Simulation summary

* Mo3Ni (space group Pm-3n): r2SCAN density 10.05 g/cm³, E_hull (compound itself excluded from the hull) 83 meV atom⁻¹, crystal binding energy relative to isolated atoms 5.32 eV/atom, Fermi-level density of states 1.05 per eV per atom
* ScInTe3 (space group Cmc2_1): MPB, on r2SCAN with the gap of HSE06 minimum center-to-center spacing of two waveguides at a wavelength of 1310 nm 957 nm
* K2Se5 (space group P2_12_12_1): r2SCAN+rVV10 density 3.87 g/cm³, E_hull (compound itself excluded from the hull) 8 meV atom⁻¹, crystal binding energy relative to isolated atoms 2.88 eV/atom
* AgBiP2Se6 (space group R-3): HSE06 calculated smallest valence-to-conduction band separation at the same k-point 2.06 eV; vs experiment: smallest direct gap = 1.67 eV (at 20 K, by thermoreflectance, on a thin flake)
* monoclinic YO(OH): r2SCAN with the gap of HSE06, with independent particles largest principal refractive index at 450 nm 1.89
* Ra5Nb2O10 (space group Cmc2_1), wavelength: 1064: at 1064 nm, r2SCAN carried to HSE06's gap by Miller's rule highest phase-matchable effective SHG coefficient at 1064 nm 0.00 pm/V, phase-matched figure of merit d_eff²/n³ at 1064 nm 0.00 pm²/V², Kurtz–Perry effective NLO coefficient dKP at a fundamental wavelength of 1064 nm 1.07 pm/V, maximum second-order NLO coefficient d with the second harmonic co-polarized with the 1064 nm pump 1.47 pm/V
* Y5InSe4 (space group I4/m): r2SCAN+rVV10 bulk modulus B0 75 GPa
* Gd3AlO6 (space group Cmc21): r2SCAN+rVV10 lowest optical phonon frequency at Γ 74 cm^-1
* C2F6 (space group C2/m), element: C, hole: whole: r2SCAN, with a whole hole energy of the first inflection in the carbon K-edge XANES in the full core-hole (FCH) approximation 294.1 eV, position of the lowest-energy peak in the carbon K-edge X-ray absorption spectrum calculated with a full 1s core hole 294.5 eV, absorption cross-section at the first C K-edge peak with a full core hole 20.818 Mb, photon energy of the most intense C 1s NEXAFS resonance with a full core hole 294.5 eV
* Ti3MoRh (space group Cmcm): r2SCAN (remark: the magnetic order is undecided) total magnetic moment per atom 0.0 μB per atom
* Tl3Cu3Ta2S8 (space group C2): DD-r2SCANH with spin-orbit coupling calculated electronic band gap 2.7 eV
* Ga2GeTe (space group I-42d): HSE06+D3 mean atomic volume 26 Å³/atom
* Ta2Ni3S8 (space group Pbam): phonons at Γ and the response to a field (r2SCAN) total (electronic + ionic) dielectric constant passed to AMSET 14.1, effective energy of the polar optical phonons 24 meV
* Sc4O (space group I41/amd): r2SCAN+rVV10, for the best-conducting or the mean polarisation (remark: above a zero of ε1 at 0.19 eV that is too damped to count) first plasmon energy Ep (best-conducting or mean polarisation) 8.84 eV
* SrHf(BO3)2 (space group R-3): HSE06 a-axis lattice thermal conductivity at room temperature (BTE, HSE06) 5.64 W/mK, κL along b at room temperature (BTE, HSE06) 5.64 W/mK, phonon thermal conductivity along c at room temperature from Boltzmann transport calculations with the HSE06 hybrid functional 3.60 W/mK, cutoff MFP giving half of the total lattice thermal conductivity at room temperature by the BTE with the HSE06 hybrid functional 25.7 nm, mean lattice contribution to the thermal conductivity at room temperature with all elements monoisotopic (Boltzmann equation, HSE06) 5.03 W/mK, HSE06-BTE ratio of four-phonon to total scattering for heat-conducting modes at room temperature 7.7 %
* BaPd2As2 (space group P4/mmm), (001) surface: r2SCAN E_vac − EF 2.0 eV
* InTe (space group Pm-3m): Meep, on r2SCAN extinction ratio of the wire grid at 193 nm 11.8 dB, wire-grid polarizer transmittance at 193 nm 28 %
* Li2Pd3Pt (space group C2/m): r2SCAN calculated electronic band gap 0.0 eV
* Zr6BN4 (space group C2/m): r2SCAN total magnetic moment per atom 0.0 μB per atom
* CdZn4Se5 (space group I-4m2): r2SCAN ε∞ (r2SCAN) 6.45
* BaPd2Bi (space group Pnma): r2SCAN mean atomic volume 26 Å³/atom
* Fe3Ni2 (space group P4/mmm): r2SCAN+rVV10 total magnetic moment per atom 1.9 μB per atom; vs experiment: Fe0.6Ni0.4 (alloy, Fm-3m): saturation moment per atom = 1.82 μB
* Ca2BiO2(AsO4) (space group Cmc2_1): phonons at Γ and the response to a field (r2SCAN) total (electronic + ionic) dielectric constant passed to AMSET 11.8, effective energy of the polar optical phonons 51 meV
* ordered PdIn0.5Al0.5 (space group Fm-3m): r2SCAN mean atomic volume 16 Å³/atom
* CuPt2Se4 (space group Fd-3m): r2SCAN+rVV10 E_form -0.3 eV/atom
* YRh3 (11-22) (space group P6_3/mmc): r2SCAN γ_surf 2.1 J/m²
* Y3NiZn3Ge2 (space group P-62m): r2SCAN E_form -0.7 eV/atom
* scheelite HfGeO4: PBEsol hole polaron radius r_rms 2.11 Å, polaron-equation EST for holes 0.44 eV
* SrAg (space group Pnma): r2SCAN E_form -0.3 eV/atom
* Mn3Co8Si5 (space group Pm-3m): r2SCAN E_form -0.5 eV/atom
* CuSb (space group P6_3/mmc): the RPA on formation and cohesion (on r2SCAN's orbitals) RPA-calculated E_form 0.01 eV/atom, RPA atomization energy per atom 2.99 eV/atom
* BiSc2O2 (space group I4/mmm): PBEsol logarithmic average phonon frequency ω_log 5.1 meV, intrinsic London penetration depth 49 nm, clean-limit coherence length 1784 nm, λ × mean-squared phonon energy 75 meV²